crystal  space group  case  theory  remark  result  expt.
Mo₃TlTe₃  P6₃/m, #176  -  LAK  -  volume 28.8 Å³ per atom  volume 25.20 Å³/atom (diffraction)
BaCaTi2O6  Cm  -  DFT-PBEsol  doubtful: it relaxed to a cell whose proportions differ from the given one's by over 8%  formation energy -3.21 eV per atom  -
InGaAl4N6  P3m1  -0.75% biaxial strain in the (0001) plane  DFT-PBEsol  -  strain normal to the (0001) plane 0.412 %  -
Mg₃Sn₃S₅Se  P3m1, #156  -  DFT-PBEsol  -  density 4.363 g/cm³; mean distance to the nearest neighbour 2.718 Å; lattice constant a 3.888 Å; lattice constant c 19.43 Å; mean distance from the Sn site to its 6 nearest neighbours 2.878 Å  -